Task: estimate the DFT-r2SCAN result for orthorhombic KAg$_{3}$Al$_{2}$ [No. 63].
Answer: formation energy from the elements -0.1 eV per atom

Task: estimate the r2SCAN+rVV10 result for Cs2SiSe3 [C2/m].
Answer: atomic volume 36 Å3/atom

Task: estimate the r2SCAN+rVV10 result for tetragonal BeSiSb$_{2}$ [No. 122].
Answer: formation energy from the elements 0.0 eV per atom

Task: estimate the DFT-r2SCAN result for trigonal Tl$_{2}$TiF$_{6}$ [No. 164].
Answer: K$_{0}$ 35 GPa

Q: What does Boltzmann equation in r2SCAN+rVV10 give for trigonal ordered Mg$_{0.5}$Hg$_{0.5}$Se$_{0.5}$S$_{0.5}$ [No. 156]?
A: The off-diagonal fraction κ$_{OD}$/κ$_{L}$ at 300 K (BTE, r2SCAN) is 3.63 %, the ratio of largest to smallest principal lattice thermal conductivity at 300 K from the phonon Boltzmann equation at the r²SCAN level is 1.75, the minimum principal component of κ$_{ph}$(300 K) from the BTE at the r²SCAN level is 1.36 W/m-K, the average frequency-normalised phonon linewidth at 300 K (Boltzmann transport, r2SCAN) is 4.91 % and the mean phonon thermal conductivity κ$_{ph}$ at 300 K calculated using r2SCAN with van der Waals corrections is 2.04 W/m-K.

Q: What does DFT-r2SCAN give for Eu2SiO4 [P21/c]?
A: The mass density is 6.79 g/cc, the decomposition energy ΔE$_{d}$ (compound minus competing phases) is -53 meV per atom and the cohesive energy of the solid is 6.14 eV per atom.
As measured, it has a density of 6.67 g/cm³ (monoclinic, single crystal, 293 K).

Task: estimate the r2SCAN+rVV10 result for SmCuS2 [P21/c].
Answer: K$_{0}$ 88 GPa

Task: estimate the Boltzmann equation in r2SCAN result for LiAsTeO6 [P-31c].
Answer: average frequency-normalised phonon linewidth at 300 K (Boltzmann transport, r2SCAN) 8.06 %

Q: What does DFT-r2SCAN give for rhombohedral VW$_{7}$ [No. 166]?
A: The K$_{0}$ is 305 GPa.

Q: What does DFT-r2SCAN give for the (110) monoclinic Co(SCN)$_{2}$ surface [No. 12]?
A: The specific surface energy is 0.1 J/m2.

Task: estimate the PBE0 result for tetragonal NaAuF$_{4}$ [No. 140].
Answer: computed bandgap energy 5.2 eV

Q: What does DFT-r2SCAN give for monoclinic Ca$_{3}$Ni$_{6}$RuB$_{2}$ [No. 8]?
A: The formation energy from the elements is -0.3 eV per atom.

Q: What does r2SCANh, of the electrons alone, at long wavelengths give for monoclinic ordered In$_{0.125}$Al$_{0.875}$N [No. 8]?
A: The birefringence δ is 0.042 and the index of refraction is 2.085.

Q: What does DFT-r2SCAN give for trigonal La$_{2}$O$_{2}$Te [No. 164]?
A: The computed E$_{g}$ (direct) is 1.62 eV.

Task: estimate the DFT-r2SCAN result for Bi3InTa4O16 [P2].
Answer: atomic volume 13 Å3/atom

Q: What does r2SCAN+rVV10 give for monoclinic CuPO$_{4}$ [No. 15]?
A: The computed bandgap energy is 0.9 eV.

Q: What does r2SCAN+rVV10 give for the (10$\bar{1}$4) rhombohedral ordered Sn$_{0.75}$Ge$_{0.25}$Te surface [No. 160]?
A: The specific surface energy is 0.4 J/m2.

Task: estimate the DFT-r2SCAN result for monoclinic Na$_{6}$Ge$_{2}$S$_{7}$ [No. 15].
Answer: formation energy from the elements -1.1 eV per atom

Q: What does DFT-r2SCAN give for rhombohedral ordered Ga$_{0.5}$Al$_{0.5}$Sb [No. 160]?
A: The vertical energy gap from the conduction band edge to the next band up is 1.12 eV, the smallest energy separation to the next band among states near the valence band maximum is 0.00 eV, the m$_{h}$* along the lightest direction is 0.32 m₀, the largest principal effective mass of holes is 0.34 m₀, the absolute VBM offset between spin channels is 0.00 eV and the splitting between the top two valence bands at the VBM is 0.00 eV.

Task: estimate the r2SCAN, from the optical spectrum result for tetragonal ThPd$_{5}$Ag$_{2}$ [No. 139].
Answer: Drude plasma energy ħω_p 2.97 eV

Q: What does r2SCAN+rVV10 give for tetragonal Tl$_{2}$ZnSnTe$_{4}$ [No. 121]?
A: The total magnetic moment per atom is 0.0 μB/atom.

Q: What does Boltzmann equation in PET-MAD, on a structure that the potential relaxed and DFT didn't give for rhombohedral Y$_{2}$CSe [No. 166] (temperature: 300)?
A: The coherence fraction κ$_{C}$/κ$_{L}$ at 300 K (MLIP, BTE) is 1.19 %, the relative weight of the four-phonon channel in the scattering of phonons that carry heat, from MLIP-based Boltzmann transport at 300 K is 8.9 %, the mean free path above which phonons carry half of the heat at 300 K (Boltzmann transport, machine-learned potential) is 25.2 nm, the 300 K lattice thermal conductivity (LTC) along a from the Peierls–Boltzmann equation using a machine-learned potential is 9.00 W/m-K, the b-axis lattice thermal conductivity at 300 K (machine-learned interatomic potential, phonon BTE) is 9.00 W/m-K and the c-axis phonon thermal conductivity κ$_{ph}$ at T = 300 K (Boltzmann transport equation, MLFF) is 11.59 W/m-K.

Task: estimate the r2SCAN+rVV10 result for CdIn2Se2S2 [P-42m].
Answer: atomic volume 27 Å3/atom

Q: What does DFT-r2SCAN give for triclinic AgCoF$_{6}$ [No. 2]?
A: The formation energy from the elements is -1.7 eV per atom.

Q: What does DFT-r2SCAN give for Hf3ZrO [P-1]?
A: The atomic volume is 18 Å3/atom.

Q: What does Boltzmann equation in r2SCAN+U, with Bi's mass set to 55.8 give for tetragonal BiFeO$_{4}$ [No. 109] (temperature: 300, mass of: Bi, mass: 55.8) (remark: without scattering by spins)?
A: The r2SCAN+U phonon thermal conductivity in the b direction at 300 K from the Boltzmann transport equation with one element's atomic mass changed is 12.29 W/m-K and the κ$_{L}$ along c at 300 K (r2SCAN+U BTE, modified mass for one element) is 16.41 W/m-K.

Q: What does DFT-r2SCAN give for β-CaAlF$_{5}$?
A: The κ$_{L}$ along the highest-κ direction at 300 K (r2SCAN, BTE) is 3.52 W/m-K.

Q: What does anisotropic Eliashberg theory in r2SCAN give for PmZn3 [P63/mmc]?
A: The anisotropic Eliashberg T$_{c}$ (r2SCAN) is 2.4 K.

Q: What does DFT-r2SCAN give for monoclinic InAl$_{2}$P$_{3}$ [No. 9]?
A: The total magnetic moment per atom is 0.0 μB/atom.

Task: estimate the DD-r2SCANH with spin-orbit coupling result for tetragonal CuAlBr$_{4}$ [No. 112].
Answer: computed bandgap energy 5.3 eV
Experiment gives it an optical gap of 4.39 eV (powder, diffuse reflectance onset).

Task: estimate the DFT-HSE06 result for tetragonal Ga$_{4}$GeSb$_{2}$Te [No. 82].
Answer: computed E$_{g}$ (direct) 0.83 eV, mass density 5.39 g/cc and decomposition energy ΔE$_{d}$ (compound minus competing phases) 6 meV per atom

Task: estimate the DFT-r2SCAN result for orthorhombic CaScO(BO$_{3}$) [No. 62].
Answer: total magnetic moment per atom 0.0 μB/atom